{"formula": "rock-salt barium monosulfide", "sg": "Fm-3m", "case": "+1.5% biaxial strain in the (111) plane", "xc": "PBE", "theoretical minimum direct energy gap [eV]": 2.350, "lab value": "unstrained BaS (NaCl structure, Fm-3m): smallest direct gap 3.94 eV (2 K, at X)"}
{"formula": "orthorhombic silicon(IV) sulfide", "case": "+1.2% biaxial strain in the (100) plane", "xc": "LDA", "theoretical minimum direct energy gap [eV]": 2.743}
{"formula": "GaAl2As3", "sg": "I-4m2", "case": "on the lattice of GaAl2P3", "xc": "optB88-vdW", "theoretical minimum direct energy gap [eV]": 1.629}
{"formula": "calcium magnesium nitride (CaMg2N2)", "sg": "P-3m1", "case": "-0.8% biaxial strain in the (0001) plane", "xc": "HSE06", "theoretical minimum direct energy gap [eV]": 3.356, "lab value": "unstrained CaMg2N2 (trigonal P-3m1): band gap 3.2 eV (powder, 300 K, diffuse reflectance)"}
{"formula": "zinc-blende cadmium(II) telluride", "case": "+1.5% biaxial strain in the (001) plane", "xc": "HSE06@PBE", "theoretical minimum direct energy gap [eV]": 1.318, "lab value": "unstrained CdTe (F-43m): band gap 1.45 eV (298 K)"}
{"formula": "CuPt-ordered In2PAs", "sg": "R3m", "xc": "PBEsol", "remark": "doubtful: the gap is so narrow that the bands may be crossed or inverted", "theoretical minimum direct energy gap [eV]": 0.025}
{"formula": "wurtzite GeC", "sg": "P63mc", "xc": "mBJ", "theoretical minimum direct energy gap [eV]": 3.593}
{"formula": "lead titanium oxide (PbTiO3)", "sg": "P4mm", "case": "+2.25% biaxial strain in the (001) plane, other dimensions held", "xc": "GW (G0W0@PBEsol)", "theoretical minimum direct energy gap [eV]": 3.938}
{"formula": "Mg3PbSe4", "sg": "P-43m", "case": "on the lattice of Mg3HgSe4", "xc": "PBEsol", "theoretical minimum direct energy gap [eV]": 1.718}
{"formula": "ScGaN2", "sg": "R-3m", "case": "at 8 GPa", "xc": "HSE03", "theoretical minimum direct energy gap [eV]": 4.031}
{"formula": "cubic diamond (carbon)", "case": "+0.8% biaxial strain in the (001) plane", "xc": "SCC-DFTB (tight binding)", "theoretical minimum direct energy gap [eV]": 6.586, "lab value": "unstrained C (diamond, Fd-3m): smallest direct gap 7.3 eV (Γ25'v to Γ15c)"}
{"formula": "zinc telluride (ZnTe)", "sg": "F-43m", "case": "-0.5% biaxial strain in the (111) plane", "xc": "HSE06@PBE", "theoretical minimum direct energy gap [eV]": 2.224, "lab value": "unstrained ZnTe (F-43m): band gap 2.2 eV (approximate)"}
{"formula": "BGaAs2", "sg": "P-4m2", "xc": "LDA", "theoretical minimum direct energy gap [eV]": 0.597}
{"formula": "Ga3P2N", "sg": "I-4m2", "xc": "PBE0@PBE", "theoretical minimum direct energy gap [eV]": 1.754}
{"formula": "defect chalcopyrite HgAl2Se4", "sg": "I-4", "xc": "HSE06@PBE", "theoretical minimum direct energy gap [eV]": 2.393}
{"formula": "CsCl-type caesium bromide", "sg": "Pm-3m", "case": "at 4 GPa", "xc": "GW (G0W0@PBE)", "theoretical minimum direct energy gap [eV]": 6.499, "lab value": "CsBr (Pm-3m) at ambient pressure: band gap 7.18 eV"}
{"formula": "NaCl-type baria", "case": "at 6 GPa", "xc": "HSE06@PBE", "theoretical minimum direct energy gap [eV]": 3.050, "lab value": "BaO (NaCl type, Fm-3m) at ambient pressure: smallest direct gap 3.98 eV (single crystal, 2 K, direct gap at X point)"}
{"formula": "rock-salt lead monotelluride", "xc": "PBEsol", "theoretical minimum direct energy gap [eV]": 0.650, "lab value": "smallest direct gap 0.32 eV (rocksalt, 300 K)"}
{"formula": "ordered Ge0.25Si0.75", "sg": "P-4m2", "case": "-2.4% biaxial strain in the (001) plane", "xc": "r²SCAN", "theoretical minimum direct energy gap [eV]": 0.911}
{"formula": "LuBi2O4Cl", "sg": "P4/mmm", "xc": "PBEsol", "theoretical minimum direct energy gap [eV]": 1.446}
{"formula": "stishovite (silicon(IV) oxide)", "case": "-1% uniaxial strain along [100]", "xc": "PBE", "theoretical minimum direct energy gap [eV]": 5.567, "lab value": "unstrained SiO2 (P42/mnm): optical gap 8.75 eV (single crystal, 290 K, optical absorption threshold)"}
{"formula": "spinel MgRh2O4", "sg": "Fd-3m", "xc": "GLLB-SC", "theoretical minimum direct energy gap [eV]": 2.570}
{"formula": "zinc-blende gallium monoarsenide", "xc": "mBJ", "theoretical minimum direct energy gap [eV]": 1.448, "lab value": "band gap 1.43 eV (bulk)"}
{"formula": "α-germanium(II) telluride", "sg": "R3m", "case": "at 0.5 GPa", "xc": "HSE06@PBE", "theoretical minimum direct energy gap [eV]": 0.994}
{"formula": "cubic boron monoarsenide", "case": "at 5 GPa", "xc": "GW (G0W0@PBEsol)", "theoretical minimum direct energy gap [eV]": 4.165, "lab value": "BAs (zinc blende, F-43m) at ambient pressure: smallest direct gap 4.12 eV (300 K, spectroscopic ellipsometry)"}
{"formula": "alpha-CsHF2", "sg": "I4/mcm", "xc": "HSE06@PBE", "theoretical minimum direct energy gap [eV]": 8.754}
{"formula": "MgCdTe2", "sg": "R3m", "xc": "HSE06@PBE", "theoretical minimum direct energy gap [eV]": 2.100}
{"formula": "cesium hexaiodotellurate(IV) (Cs2TeI6)", "sg": "Fm-3m", "case": "+1.6% biaxial strain in the (001) plane", "xc": "HSE06@PBE", "theoretical minimum direct energy gap [eV]": 2.191}
{"formula": "ordered CdS0.5Se0.5", "sg": "P-4m2", "xc": "RPBE", "theoretical minimum direct energy gap [eV]": 0.985}
{"formula": "GaBP2", "sg": "P3m1", "case": "+1% biaxial strain in the (0001) plane", "xc": "PBE", "theoretical minimum direct energy gap [eV]": 0.938}
{"formula": "RbLuS2", "sg": "R-3m", "case": "on the lattice of KLuS2", "xc": "r²SCAN", "theoretical minimum direct energy gap [eV]": 3.337}
{"formula": "w-boron nitride", "case": "at 3 GPa", "xc": "PBE0", "theoretical minimum direct energy gap [eV]": 10.74, "lab value": "BN (hexagonal (layered), P63/mmc): smallest direct gap 6.42 eV (film, 300 K, photocurrent excitation spectroscopy)"}